| Crystal | Symmetry | Case | observed | Method | Atomic volume [Å³/atom] |
|---|---|---|---|---|---|
| hexagonal TaW4MoN6 | P-6m2 | biaxial ε_∥ = -1.5%, (11-20) plane | - | PBEsol | 10 |
| ZrNbSi2As2 | P4mm | - | - | MS-PBEl | 17 |
| monoclinic C3H3ClN2O3 | P2_1/m | - | - | r²SCAN+rVV10 | 11 |
| Ti3Ga4 | Immm | - | - | PBEsol | 15 |
| cubic TiPt2Al | Fm-3m | - | - | HSE12s | 15 |
| C6H2F4O2 | P21/c | at 1.5 GPa | - | r²SCAN+D3(BJ) | 10 |
| BaBiBS4 | C2/m | - | volume 24.76 Å³/atom (293 K, diffraction) | PBEsol | 24 |
| orthorhombic In2Au4BiSb | Amm2 | ε_[010] = -1.6%, uniaxial | - | r2SCAN | 22 |
| rhombohedral RbErS2 | R-3m | ε_[1-100] = -1%, uniaxial | unstrained RbErS2 (R-3m): volume 26.67 Å³/atom (293 K, diffraction) | PBEsol | 26 |
| trigonal NaLiZnTe2 | P3m1 | biaxial ε_∥ = -1.5%, (0001) plane | - | HSE06 | 26 |
| ilmenite zinc metastannate | - | - | - | PBEsol | 11 |
| orthorhombic Mg2ScIn3 | Cmmm | - | - | SG4 | 22 |
| orthorhombic V3GeN | Cmcm | biaxial ε_∥ = +3.6%, (001) plane | - | CHGNet 0.3.0 (machine-learned potential) | 12 |
| orthorhombic Ti8SnGeN4O2 | Imm2 | biaxial ε_∥ = -2.4%, (001) plane | - | PBEsol | 11 |
| ZnB2O4 | I4/m | - | - | r²SCAN+D3(BJ) | 9 |
| tetragonal Mg2Sn2STe3 | P4mm | - | - | PET-OMat-S (machine-learned potential) | 28 |
| rhombohedral Ni2CuSn4 | R-3m | - | - | MACE-MPA-0 (machine-learned potential) | 19 |
| tetragonal VPt | P4/nmm | - | VPt (P4/mmm): volume 14.08 Å³/atom (diffraction) | r2SCAN | 14 |
| trigonal LaIrSbO6 | P312 | - | - | PBEsol | 14 |
| cubic La3RuSi | Pm-3m | - | - | PET-OMAD-S (machine-learned potential) | 30 |
| orthorhombic Be8HfNb3 | Fmmm | - | - | PET-MAD-S 1.6 (machine-learned potential) | 12 |
| orthorhombic copper zinc germanium sulfide | Fmm2 | - | - | r2SCAN | 19 |
| As2S2Se | R-3m | - | - | rev-vdW-DF2 | 21 |
| trigonal Mg3Cd3S4Se2 | P3m1 | biaxial ε_∥ = +3%, (0001) plane | - | HSE06 | 26 |